Crystal; Symmetry; Case; Functional; Calculated direct gap E_g,dir [eV]; expt.
diamond cubic silicon(110) surface; Fd-3m; 13.6 Å film, hydrogen-capped; HSE06; 1.580; bulk Si (Fd-3m): smallest direct gap = 3.4 eV (298 K, at Γ)
tetragonal SrHfO3; I4/mcm; -; HSE06@PBE; 5.893; SrHfO3 (Pnma): band gap = 6.1 eV (film, spectroscopic ellipsometry)